Q: What does full matrix elements in PBEsol, on HSE06's bands give for hexagonal LiBaP (P6_3/mmc)?
A: The electron mobility calculated with full electron–phonon matrix elements is 52 cm²/(V s).

Q: What does r2SCAN+rVV10 with the gap of HSE06, with independent particles give for monoclinic Sc2Te3 (C2/m)?
A: The imaginary refractive index k of the film at 193 nm is 1.64 and the film n at 193 nm is 1.70.

Measurements on CuAlS2 (I-42d) find a band gap of 3.46 eV.
Q: What does LDA give for chalcopyrite CuAlS2?
A: The calculated energy band gap is 1.9 eV.

Q: What does r2SCAN give for monoclinic La2MgSnO6 (P2_1/c)?
A: The lattice contribution to the thermal conductivity along a at 300 K (Boltzmann transport, r2SCAN functional) is 4.98 W/m-K, the κ_lat,b (300 K, BTE, r2SCAN) is 4.21 W/m-K, the c-axis lattice thermal conductivity at 300 K from the Boltzmann transport equation with r2SCAN is 4.92 W/m-K, the κ-weighted median phonon MFP (r2SCAN, BTE, 300 K) is 67.0 nm, the direction-averaged phonon thermal conductivity of the isotopically pure crystal at 300 K from the Boltzmann transport equation with r2SCAN is 4.68 W/m-K and the four-phonon contribution to the total scattering rate of heat-carrying phonons at 300 K (BTE, r2SCAN) is 4.7 %.